Formula & Space group & Case & Theory & Atomic volume [Å³ per atom] & lab value \\
\hline
W4S5Se3 & Pm & - & PBE+D3(BJ) & 18.3 & - \\
Pb4SSe3 & P4/mmm & ε_[001] = -3%, uniaxial & DFT (r2SCAN) & 28.1 & - \\
CdZnS2 & P-4m2 & +0.75% biaxial strain in the (001) plane & MACE-MPA-0 (machine-learned potential) & 23.2 & - \\
GeVCSn & Pmm2 & - & PET-MAD-S 1.6 (machine-learned potential) & 18.4 & - \\
BaAl2HfO6 & P4/mmm & at 5 GPa & revTPSS & 10.2 & - \\
YSc4InN6 & Cm & - & DFT (r2SCAN) & 12.2 & - \\
Ga3AlP4 & Pmm2 & ε_[001] = -2%, uniaxial & PET-OMat-S (machine-learned potential) & 20.7 & - \\
CaCdCo4O8 & F-43m & at 20 GPa & DFT (PBE) & 9.8 & - \\
In2CuO4 & I4/mmm & - & SevenNet-l3i5 (machine-learned potential) & 11.9 & volume 13.51 Å³/atom (diffraction) \\
fluorite-type MgF2 & - & - & RPBE & 10.8 & MgF2 (P42/mnm): volume 10.87 Å³/atom (diffraction) \\
Ge7Si & P3m1 & -0.5% equibiaxial strain in (0001) & MACE-MPA-0 (machine-learned potential) & 22.9 & - \\
Ga2Al3AsSb4 & Imm2 & - & MACE-MPA-0 (machine-learned potential) & 28.5 & - \\